{"compound": "CrTiN₂(110) surface", "space_group": "P4/mmm", "system": "6.3 Å film", "method": "DFT (PBE)", "magnetic moment per atom [μ_B/atom]": 0.73}
{"compound": "cadmium(II) telluride", "method": "DFT (PBEsol)", "V/N [Å^3/atom]": 34.1, "expt.": "volume = 34.01 Å³/atom (diffraction)"}
{"compound": "alpha-BeCl2", "space_group": "Ibam", "system": "Se substituting for Cl, 12.5% Se", "method": "HSE06@PBE", "computed maximum gap around the Fermi energy [eV]": 4.165, "computed E_gap (HOMO-LUMO) [eV]": 2.079, "net magnetic moment of the simulation cell (spin only) [Bohr magnetons]": 1, "max. atomic spin moment m_s [Bohr magnetons]": 0.369}
{"compound": "red copper oxide", "space_group": "Pn3̄m", "method": "DFT (PBE)", "unit-cell edge length a [Å]": 4.299, "crystallographic density D_x [g/cm3]": 5.983, "mean NN distance [Å]": 1.861, "average distance between Cu and its 2 nearest neighbours [Å]": 1.861, "expt.": "a = 4.27 Å, density = 6.1 g/cm³ (cuprite, specific gravity)"}
{"compound": "gallium monotelluride", "system": "V_Ga⁰ center in a sheet, 36-atom cell", "method": "DFT (PBE)", "remark": "doubtful", "net magnetic moment of the simulation cell (spin only) [Bohr magnetons]": 0.004, "max. atomic spin moment m_s [Bohr magnetons]": 0.000}
{"compound": "Pt₄KRbSe₆", "space_group": "R3m", "system": "Ir_Pt center (6-fold site), 1 in 8", "method": "DFT (PBE)", "unit-cell edge length a [Å]": 7.560, "c [Å]": 20.11, "mean distance between the dopant and its 6 nearest neighbours [Å]": 2.529, "change in average atomic volume [%]": -0.200}
{"compound": "Co₃CrSi₄", "space_group": "R3", "system": "V_Co⁰ center, 32-atom cell, from the pure elements", "method": "MACE-MPA-0 (machine-learned potential)", "E_f [eV]": 1.70}
{"compound": "Ge₃SSeTe", "space_group": "P3m1", "system": "Cu_Ge center (next to 3 S), 1 in 12", "method": "DFT (PBEsol)", "unit-cell edge length a [Å]": 3.890, "c [Å]": 10.16, "mean distance between the dopant and its 3 nearest neighbours [Å]": 2.278, "change in average atomic volume [%]": -1.493}